First-principles data

crystal  symmetry  system  method  remark  result  measured
Cu8Si  I4/mmm  (301) surface  DFT (r2SCAN)  on (301), C next to Cu, O to Si, at a higher saddle than the lowest, with the bond at 1.23 Å  energy of the CO2 dissociation transition state with the r2SCAN functional 1.08 eV  -
RuTeSe  P213, No. 198  -  DFT (r2SCAN)  -  modulus of rigidity 90 GPa; E-modulus 221 GPa  -
Ga7Te10  R32, No. 155  Cu atom occupying a Ga lattice site  the study of a defect (r2SCAN+rVV10, against HSE06's band edges)  -  defect formation energy for a midgap Fermi level, minimized over the allowed atomic chemical potentials 0.67 eV  -
Sr2Au3In6  P-62m, No. 189  -  DFT (r2SCAN)  -  theoretical band gap E_g 0.0 eV  -
AlIrO4  Cmmm, No. 65  -  DFT (r2SCAN)  -  heat of formation -1.8 eV per atom  -
zinc molybdenum oxide  P2/c, No. 13  -  a fit to the RPA's screening (on r2SCAN's bands)  -  range-separation parameter of the model dielectric function 1.45 Å⁻¹  -
LuRhGe  Pnma, No. 62  -  DFT (r2SCAN)  -  cell volume per atom 18 Å³/atom  volume 17.73 Å³/atom (diffraction)
Ca8HoCr7F40  P-1, No. 2  -  r2SCAN+U  -  mass per unit volume 3.29 g/cm3; formation energy ΔE_cp relative to the most competing phases 28 meV per atom  -
Na3MoN3  Cc, No. 9  -  r2SCAN+rVV10  -  modulus of rigidity 29 GPa; E-modulus 76 GPa  -
Na3GdI2Br4  C2, No. 5  -  DFT (r2SCAN)  -  bulk modulus B_0 12 GPa  -
Ba15YbHf16O48  Cm  -  r2SCAN0  -  cell volume per atom 14 Å³/atom  -
CdIn4As4S  R3m, No. 160  -  hybrid DFT (HSE06)  -  theoretical band gap E_g 0.5 eV  -